{"formula": "MgScGa6 intermetallic", "sg": "No. 123", "xc": "PBEsol", "remark": "without LO-TO splitting", "highest optical phonon frequency at Γ [1/cm]": 244}
{"formula": "Ce2N2Cl5", "sg": "No. 65", "xc": "SevenNet-0 (machine-learned potential)", "remark": "without LO-TO splitting", "highest optical phonon frequency at Γ [1/cm]": 285}
{"formula": "carbon dioxide (CO2)", "sg": "No. 136", "case": "at 6 gigapascals", "lab value": "CO2 (alpha-CO2 (cubic), Pa-3): highest zone-centre phonon = 2344 cm⁻¹ (film, 65 K, infrared transmission spectroscopy)", "xc": "r²SCAN+D3(BJ)", "remark": "without LO-TO splitting", "highest optical phonon frequency at Γ [1/cm]": 2385}
{"formula": "Hf4Co2Cu intermetallic", "sg": "No. 166", "xc": "MACE-MPA-0 (machine-learned potential)", "remark": "without LO-TO splitting", "highest optical phonon frequency at Γ [1/cm]": 173}
{"formula": "InAl2P2Sb", "sg": "No. 44", "xc": "PET-OMAD-S (machine-learned potential)", "remark": "without LO-TO splitting", "highest optical phonon frequency at Γ [1/cm]": 406}
{"formula": "SrRu2Sn2 intermetallic", "sg": "No. 139", "xc": "LDA", "remark": "without LO-TO splitting", "highest optical phonon frequency at Γ [1/cm]": 250}
{"formula": "C4F6", "sg": "No. 166", "case": "under biaxial strain of +3% in the (0001) plane", "xc": "PBEsol+D3(BJ)", "remark": "without LO-TO splitting", "highest optical phonon frequency at Γ [1/cm]": 2340}
{"formula": "Ca7Sb3O2", "sg": "I4/mmm", "xc": "HSE06", "remark": "without LO-TO splitting", "highest optical phonon frequency at Γ [1/cm]": 330}
{"formula": "C4H8N10S8", "sg": "No. 2", "xc": "rVV10", "remark": "without LO-TO splitting", "highest optical phonon frequency at Γ [1/cm]": 3225}
{"formula": "V2RhNi intermetallic", "sg": "No. 123", "xc": "HISS", "remark": "without LO-TO splitting", "highest optical phonon frequency at Γ [1/cm]": 299}
{"formula": "Y2Si2Se7", "sg": "No. 12", "xc": "PBEsol", "remark": "without LO-TO splitting", "highest optical phonon frequency at Γ [1/cm]": 422}
{"formula": "K2OsO2F4", "sg": "No. 12", "xc": "MACE-MPA-0 (machine-learned potential)", "remark": "without LO-TO splitting", "highest optical phonon frequency at Γ [1/cm]": 973}
{"formula": "Sn3Si2GeN8", "sg": "No. 8", "xc": "r²SCAN+D3(BJ)", "remark": "without LO-TO splitting", "highest optical phonon frequency at Γ [1/cm]": 901}
{"formula": "C3H6CrN2O6", "sg": "P21/m", "case": "at 0.5 GPa", "xc": "rVV10", "remark": "without LO-TO splitting", "highest optical phonon frequency at Γ [1/cm]": 3480}
{"formula": "gallium antimonide (GaSb)", "lab value": "highest zone-centre phonon = 225.6 cm⁻¹ (zinc blende, Raman scattering)", "xc": "r2SCAN", "remark": "without LO-TO splitting", "highest optical phonon frequency at Γ [1/cm]": 224}
{"formula": "B6PBi3Sb2", "sg": "No. 156", "xc": "PBEsol", "remark": "without LO-TO splitting", "highest optical phonon frequency at Γ [1/cm]": 732}
{"formula": "ordered Ta0.5Nb0.5C", "sg": "No. 187", "xc": "PET-OMAD-S (machine-learned potential)", "remark": "without LO-TO splitting", "highest optical phonon frequency at Γ [1/cm]": 737}
{"formula": "Na2H11PO8", "sg": "No. 31", "case": "-1.5% [100] uniaxial strain", "xc": "r²SCAN+D3(BJ)", "remark": "without LO-TO splitting", "highest optical phonon frequency at Γ [1/cm]": 3593}
{"formula": "TiWNiAl5 intermetallic", "sg": "No. 3", "xc": "EAM (force field)", "remark": "doubtful: it relaxed to a cell whose proportions differ from the given one's by over 8%; without LO-TO splitting", "highest optical phonon frequency at Γ [1/cm]": 328}
{"formula": "FePd6Ni intermetallic", "sg": "No. 123", "xc": "EAM (force field)", "remark": "without LO-TO splitting", "highest optical phonon frequency at Γ [1/cm]": 228}
{"formula": "Ba2N", "sg": "R-3m", "xc": "rVV10", "remark": "without LO-TO splitting", "highest optical phonon frequency at Γ [1/cm]": 313}
{"formula": "Pb2SiC", "sg": "R3m", "xc": "HSE06", "remark": "without LO-TO splitting", "highest optical phonon frequency at Γ [1/cm]": 801}
{"formula": "Co2NiAg intermetallic", "sg": "No. 11", "xc": "PET-OMat-S (machine-learned potential)", "remark": "without LO-TO splitting", "highest optical phonon frequency at Γ [1/cm]": 260}
{"formula": "Cd5ZnSSe5", "sg": "P3m1", "xc": "Stillinger-Weber (force field)", "remark": "without LO-TO splitting", "highest optical phonon frequency at Γ [1/cm]": 398}